First-principles data

In the lab, HfSiO4 (I41/amd) shows a density of 6.95 g/cm³ (zircon type (hafnon), synthetic). We ran LDA on zircon-type HfSiO4 and found that its crystal density is 7.13 g/cm³.
We ran PBE on tetragonal CsPd2BiSb (I4mm, #107) and found that its heat of formation is -0.37 eV atom⁻¹.
When the H3C–Si–Si–OH dimer with one O atom inserted into the dimer bond is calculated with Quantum ESPRESSO (PBE, equivalent core), the O 1s chemical shift is 0.42 eV and the left-atom Si 2p core level shift is 1.29 eV.
In experiments on GaSe (R3m), the band gap is 2.1 eV (Photoluminescence). In experiments on GaSe (hexagonal (lamellar)), the density is 5.01 g/cm³. When 3R-GaSe is calculated with HSE06+D3, the calculated minimum direct band gap is 1.80 eV, the crystal density is 5.21 g/cm³ and the energy relative to competing phases is -89 meV atom⁻¹.
We ran HSE06 on tetragonal BeB2S4 (I-4, #82) and found that its calculated electronic band gap is 3.30 eV.
We ran VASP (PBEsol, Makov-Payne) on S-doped Al24Ga24N48 and found that its energy depth of the (+/−) defect level is -0.747 eV, its U parameter of the defect centre is 1.58 eV and its optical ionization energy E_opt is -0.180 eV.
We ran r2SCAN on trigonal PbBi2O6 (P-31m, #162) and found that its crystal density is 8.30 g/cm³, its energy relative to competing phases is 73 meV atom⁻¹ and its cohesive energy (E_coh) is 3.70 eV atom⁻¹.
When HfOsSi (P-62m) is calculated with r2SCAN, the crystal density is 14.11 g/cm³, the cohesive energy (E_coh) is 7.28 eV atom⁻¹ and the DOS(EF) is 0.411 per eV per atom.
We ran r2SCAN on hexagonal ThAuSi (P-6m2, #187) and found that its magnetization M is 0.00 μ_B/atom.
When tetragonal CaScGa (I4/mmm, #139) is calculated with PBE, the heat of formation is -0.37 eV atom⁻¹.
We ran HSE06 on orthorhombic BaCdO2 (Pnma, #62) and found that its calculated minimum direct band gap is 2.37 eV.
When H|Ge1Si2|H with 6×10¹² holes per cm² is calculated with our DFT code (LDA, rigid bands), the Stark shift of Eg is 73 meV.
We ran r2SCAN on monoclinic CaZn3C2O8 (P2_1/m, #11) and found that its magnetization M is 0.00 μ_B/atom.
When an interstitial H atom (H_i) in cubic Mg3Zr (I-43m, #217) is calculated with r2SCAN, the binding energy of a single interstitial H atom is 0.64 eV, the ΔV on adding one H atom is 2.5 Å^3 and the net cell magnetic moment change ΔM for one added H atom is 0.00 μB.
We ran r2SCAN on cubic Laves phase PrPt2 and found that its crystal density is 14.96 g/cm³, its energy relative to competing phases is -53 meV atom⁻¹ and its DOS(EF) is 0.26 per eV per atom.
We ran r2SCAN on tetragonal ScMn4Al8 (I4/mmm, #139) and found that its maximum magnetic moment on an individual atom is 2.60 μB, its magnetic polarization J is 0.00 T, its absolute spin polarisation at the Fermi level is 0.0 % and its ferromagnetic stabilization energy relative to the lowest competing magnetic order is -22 meV per magnetic atom.
In the lab, Sr2MgMoO6 (I4/m) shows a band gap of 2.7 eV (powder, diffuse reflectance). When Sr2MgMoO6 (I4/m) is calculated with HSE06, the calculated electronic band gap is 3.56 eV.
When the tetragonal SrTh4N5(001) surface (P4/nmm, #129) is calculated with r²SCAN+rVV10, the WF is 1.92 eV.
We ran r2SCAN on tetragonal EuCuGa3 (I4mm, #107) and found that its maximum magnetic moment on an individual atom is 6.76 μB, its magnetic polarization J is 0.00 T, its absolute spin polarisation at the Fermi level is 0.0 % and its ferromagnetic stabilization energy relative to the lowest competing magnetic order is -22 meV per magnetic atom.
We ran r2SCAN on orthorhombic LuMgHfN3 (Imm2, #44) and found that its magnetization M is 0.00 μ_B/atom.
When Pt3Au/Ir/Pd(111) is calculated with RPBE with the computational hydrogen electrode, the overpotential for ORR is 0.612 V and the hydrogen overpotential is 0.12 V.
We ran VASP (PBE, initial state) on the HO–Si(O)–Si(O)–SH surface dimer at ε = +0.5% and found that its O 1s chemical shift is -0.43 eV and its Si 2p binding energy shift of the right atom is 0.42 eV.
When orthorhombic ZrRhP (Pnma, #62) is calculated with r2SCAN, the mean atomic volume is 15.3 Å3/atom.
When Cs3Sc2I9 (P63/mmc) is calculated with r²SCAN+rVV10, the hole polaron level above the VBM is 1.32 eV and the self-trapping energy EST of a hole is 0.32 eV.